Computed values

| Compound | Space group | System | Functional | Remark | Result | experimental value |
|---|---|---|---|---|---|---|
| BaSrHf3S8 | Cm | - | r2SCAN+D3(BJ) | - | average volume per atom 26.0 A^3/atom | - |
| TaNi6Ga | P-6m2 | - | HISS | - | calculated VBM–CBM gap 0.00 eV | - |
| ZrSnO4 | Cmmm | at 2 GPa | r2SCAN | without LO-TO splitting | highest Γ-point phonon frequency 776 cm⁻¹ | - |
| Ga3AlSb4 | Amm2 | - | PBEsol | without LO-TO splitting | highest Γ-point phonon frequency 320 cm⁻¹ | - |
| Sc6Ag4AlIn | I4/mmm | - | PBEsol | - | average volume per atom 19.7 A^3/atom | - |
| ScMoN3 | Ama2 | +3% biaxial strain in the (100) plane | LDA | - | calculated Eg^dir 1.270 eV | - |
| BaPdAs | P-6m2 | - | r2SCAN | - | E_f -1.07 eV per atom | - |
| K3ScV2O8 | P-3m1 | - | HSE06+BSE | - | exciton binding energy (lowest direct state) 1.786 eV; lowest bright exciton energy 3.291 eV; BSE refractive index at 589 nm 1.966 | - |
| AuBiAs | P3m1 | - | SevenNet-l3i5 (machine-learned potential) | - | E_f -0.02 eV per atom | - |
| BaCaAuGa | R3m | - | PET-OMAD-S (machine-learned potential) | - | average volume per atom 32.9 A^3/atom | - |
| KLiPdF6 | P312 | - | RPA@r2SCAN | - | E_f -2.16 eV per atom | - |
| Ba2MgIn3 | Cm | +1.5% biaxial strain in the (001) plane, other dimensions held | SevenNet-l3i5 (machine-learned potential) | without LO-TO splitting | highest Γ-point phonon frequency 180 cm⁻¹ | - |
| yttrium(III) sulfide (Y2S3) | C2/m | - | r2SCAN | - | E_f -2.43 eV per atom | Y2S3 (P21/m): formation enthalpy -1180 kJ/mol (298 K) |
| Sn3Si7 | I-4m2 | - | MS1 | - | average volume per atom 24.0 A^3/atom | - |
| cubic aluminum antimonide | - | -1% uniaxial strain along [110] | PET-MAD-S 1.6 (machine-learned potential) | without LO-TO splitting | highest Γ-point phonon frequency 307 cm⁻¹ | unstrained AlSb (F-43m): highest zone-centre phonon 319 cm⁻¹ (infrared reststrahlen reflectivity) |
| Ta4NiCo | I422 | +1.5% uniaxial strain along [001] | HSE06 | without LO-TO splitting | highest Γ-point phonon frequency 323 cm⁻¹ | - |